Simulation summary

Ag2CuTaTe4 (No. 111) | HSE06 hybrid DFT | theoretical E_gap: 1.75 eV
Zr2AlN MAX phase | r2SCAN meta-GGA | theoretical E_gap: 0.00 eV
TlBr2 (No. 52) | HSE06+D3 | theoretical E_gap: 2.81 eV
YMoN3 (No. 15), start: r²SCAN | GW (G0W0 from r2SCAN) | theoretical E_gap: 3.09 eV
Rb2PtC2 (P-3m1) | HSE06 hybrid DFT | theoretical E_gap: 1.82 eV
LaGeSb (No. 63) | rev-vdW-DF2 | theoretical E_gap: 0.00 eV
Tl2Sn2S5 (No. 15) | DD-r2SCANH with spin-orbit coupling | theoretical E_gap: 2.36 eV [observed: band gap 1.17 eV]
Y2O2(CN2) (P-3m1) | G0W0 with spin-orbit coupling | theoretical E_gap: 5.92 eV
pyrophanite (manganese titanate) (No. 148) | HSE06 hybrid DFT | theoretical E_gap: 3.41 eV
ordered ZrSe0.5S2.5 (No. 6) | r2SCAN+rVV10 | theoretical E_gap: 1.18 eV
NaNbSe2 (No. 194) | HSE06 hybrid DFT | theoretical E_gap: 1.00 eV
LaSm2Co (No. 62) | r2SCAN meta-GGA (remark: 4f levels left out) | theoretical E_gap: 0.00 eV
NaGaSi2O6 (C2/c) | HSE06 hybrid DFT | theoretical E_gap: 6.41 eV
Fe3Pd (No. 225) | r2SCAN meta-GGA | theoretical E_gap: 0.00 eV
TlTeI3 (No. 14) | HSE06 hybrid DFT | theoretical E_gap: 1.59 eV
Hf2ZrN4 (No. 62) | HSE06 hybrid DFT | theoretical E_gap: 0.54 eV
wurtzite-stannite Cu2ZnGeS4 (Pmn21) | HSE06 hybrid DFT | theoretical E_gap: 1.82 eV [observed: band gap 2.04 eV (orthorhombic)]
Ga2Se2S (No. 44) | HSE06 hybrid DFT | theoretical E_gap: 2.25 eV
AgGaTe2 (silver gallium telluride) (No. 122) | DD-RSH-CAM with spin-orbit coupling | theoretical E_gap: 1.25 eV [observed: band gap 1.35 eV (chalcopyrite)]
orthorhombic lanthanum scandate (No. 62) | an optimally tuned hybrid with spin-orbit coupling | theoretical E_gap: 6.38 eV [observed: band gap 6.0 eV (onset of optical conductivity)]
CuHg2BS4 (I-4) | r2SCAN meta-GGA | theoretical E_gap: 0.44 eV
Mg2HgSe3 (Imm2) | HSE06 hybrid DFT | theoretical E_gap: 2.14 eV
InAsSe (Pnma) | HSE06 hybrid DFT | theoretical E_gap: 1.23 eV
Sr2Nb2O7 (C2/m) | HSE06 hybrid DFT | theoretical E_gap: 5.60 eV [observed: Sr2Nb2O7 (layered perovskite, Cmc21): band gap 3.9 eV]
PSe2 (No. 4) | HSE06 hybrid DFT | theoretical E_gap: 1.67 eV
CuInGeSe4 (No. 82) | r2SCAN+rVV10 | theoretical E_gap: 1.01 eV [observed: CuInGeSe4 (tetragonal): band gap 1.23 eV]
stannite Cu2ZnSiTe4 | DD-r2SCANH with spin-orbit coupling | theoretical E_gap: 0.76 eV [observed: band gap 1.47 eV (stannite, 300 K, direct)]
Sb3Se2S (No. 164) | vdW-DF-cx | theoretical E_gap: 0.00 eV
Ca2ZnAsN (No. 69) | HSE06 hybrid DFT | theoretical E_gap: 0.00 eV
HgSnS3 (C2221) | DD-RSH-CAM with spin-orbit coupling | theoretical E_gap: 2.53 eV
ZnCN2 (zinc cyanamide) (No. 122) | r2SCAN meta-GGA | theoretical E_gap: 3.87 eV [observed: band gap 4.32 eV (indirect gap)]
NaGaO2 (sodium gallate) (No. 33) | HSE06 hybrid DFT | theoretical E_gap: 4.65 eV